DFT results

At the DFT (PBEsol) level, the (110) surface of PbHfO3 in C2/m (7.5 Å film) shows an IP of 5.23 eV.

At the r2SCAN+rVV10 level, a neutral P-on-Pd antisite (11-fold site) in ScPd7P2 in I4/mmm (30-atom cell, from the pure elements) shows a defect formation enthalpy ΔHf of 1.81 eV.

At the r2SCAN meta-GGA level, Ru5Ir4 in I4/mmm, No. 139 shows an E_f of -0.01 eV atom⁻¹.

According to r2SCAN+SOC, the (110) surface plane of Hf2InB2 in Cmmm, No. 65 (6.1 Å film) has a mean density of states in a window of roughly ±0.2 eV centred on EF of 0.458 states/eV per atom.

At the DFT-LDA level, a two-dimensional structure of Sn3Pt2S10 in C2/m, No. 12 (1 layer) shows an IP of 6.54 eV.

According to DFT (PBEsol), a neutral V_Hf center in HfRhPdSn in F-43m, No. 216 (32-atom cell, from the pure elements) has a defect formation enthalpy ΔHf of 2.15 eV.

At the PET-OMAD-S (machine-learned potential) level, MgHfPt2As2 in I-42d, No. 122 shows a VRH shear modulus G of 32.97 GPa, an aggregate Young's modulus Y (VRH) of 90.47 GPa, a c11 of 143.2 GPa, a c12 of 107.6 GPa, a c13 of 104.0 GPa and a c33 of 142.8 GPa.

At the r2SCAN meta-GGA level, the (001) surface of Ta2Mn in I4/mmm (19.3 Å film) shows a mean distance to the closest neighbouring atom of 2.636 Å, a slab thickness between the outermost nuclei of 17.51 Å and a smallest interatomic separation of 2.595 Å.

At the HISS level, the (100) surface plane of InSbSe3 in Pnma, No. 62 (5.0 Å film) shows a conduction band minimum below the vacuum level of 4.65 eV.

At the PET-OMat-S (machine-learned potential) level, a Li_V center in bcc vanadium (1 in 32) shows an energy of substitution of 1.63 eV.

As measured, Li3NbO4 (C2/m) has a volume of 9.48 Å³/atom (300 K, diffraction). According to r2SCAN meta-GGA, Li3NbO4 in Pmn21 has a cell volume per atom of 11.2 Å3/atom.

At the EV93 level, the (110) surface of Ba4MgIn in P4/mmm (6.0 Å film) shows a calculated E_gap of 0.00 eV.

At the OFR2 level, LiRuO3 in C2/m, No. 12 (remark: doubtful: the cell isn't fully relaxed) shows an E_f of -1.36 eV atom⁻¹.

According to HSE12+SOC, the (110) surface plane of MgYAuAg in F-43m, No. 216 (4.9 Å film) has a mean density of states in a window of roughly ±0.2 eV centred on EF of 0.611 states/eV per atom.

At the MACE-MPA-0 (machine-learned potential) level, D019 MoRh3 in P63/mmc shows an E_f of -0.24 eV atom⁻¹.

At the HSE06 hybrid DFT level, a neutral V_Pt center (site 2 of 4) in Hf2TaPt9 in P4/mmm, No. 123 (24-atom cell, from the pure elements) (remark: doubtful: it includes the strain energy of another functional's geometry) shows a defect formation enthalpy ΔHf of 2.23 eV.